compound	symmetry	system	method	result	measured
Hf₃GeO₈	No. 10	P = 3 GPa	mBJ	average electron effective mass 0.65 mₑ	-
paraelectric NbLiO₃	-	-	PBEsol	volume 11 Å³ per atom	volume 10.29 Å³/atom (diffraction)